Simulation summary

cubic ThCs2Br6 (Fm-3m) was studied in r²SCAN+rVV10, where its density equals 4.73 g/cm³, its energy above competing phases equals -70 meV/atom and its cohesive energy equals 3.95 eV/atom. Within optB86b-vdW, trigonal Al2Mg2Se5 (P-3m1) is found to have a volume of 23 Å³ per atom. cubic Rh6CrCa4Ge6 (Im-3m) was studied in the learned potential PET-OMATPES, at its own relaxed structure and not DFT's, where its volume in a learned potential, at its own relaxed structure equals 17.86 Å³ per atom, its formation energy in a learned potential, at its own relaxed structures equals -0.728 eV per atom and its energy above rivals in a learned potential, at its own relaxed structures equals 75 meV per atom. Within phonons alone in PBEsol, at 300 K, Ba2GaSi3 (P3m1) is found to have a mean free path of electrons at 300 K of 5.0 nm. hexagonal LuBr3 (P63/mmc) was studied in HSE06+D3, where its formation energy equals -1.9 eV per atom. LiCdBS3 (Cc) was studied in r2SCAN, where its theoretical band gap equals 3.2 eV. Within vdW-DF-cx, orthorhombic ScOI (Pmmn) is found to have a density of 4.58 g/cm³ and an energy above competing phases of 30 meV/atom. Mg5CuHg3 (P63/mcm) was studied in r2SCAN, where its width of the hyperbolic range of photon energy equals 0.00 eV, its chroma C* equals 0.00, its lightness L* equals 92, its redness a* equals 0.00, its yellowness b* equals 0.00 and its least plasma energy over polarisations equals 6.08 eV. Within r2SCAN, orthorhombic IrV3B4 (Pmmm) is found to have a volume of 9 Å³ per atom. Within r2SCAN, orthorhombic SrB4O7 (Pmn21) is found to have a volume of 8 Å³ per atom. Experimentally, it has a volume of 8.37 Å³/atom (diffraction). Within r²SCAN+rVV10, monoclinic InSeBr (C2/m) is found to have a formation energy of -0.8 eV per atom. trigonal In2CdBa3 (P-3m1) was studied in PBE, where its volume equals 39 Å³ per atom. rhombohedral RhCuRb2Br6 (R-3) was studied in r²SCAN+rVV10, where its theoretical least direct gap equals 0.51 eV. Within r²SCAN, from the optical spectrum, oP10-CrB4 is found to have a plasma energy of the free electrons of 2.20 eV. monoclinic BeN3Cl (P2/c) was studied in r2SCAN, where its theoretical least direct gap equals 4.56 eV. Within r²SCAN+rVV10, rhombohedral Nb2NaKO6 (R3) is found to have a hydrostatic piezoelectric coefficient of 17.6 pC/N, a least principal strain coefficient in a field along the polar axis of 2.4 pC/N, a largest piezoelectric shear coefficient of 326.7 pC/N and a largest coupling of a shear thickness vibration of 79.7 %.